* 1T-TiS2: HSE06+D3 computed E_gap 0.6 eV [experimental value: band gap 0.3 eV (CdI2 type, single crystal)]
* Al2CuRuCo (space group Pmn2_1), 2 + 2 superlattice: r²SCAN+rVV10 computed E_gap 0.0 eV
* ZrCuSiAs-type ZnLaAsO (space group P4/nmm): r²SCAN computed E_gap 0.9 eV [experimental value: band gap 1.5 eV (tetragonal ZrCuSiAs-type, quoted from earlier work)]
* Pd3Cd (space group P63/mmc): HSE06 computed E_gap 0.0 eV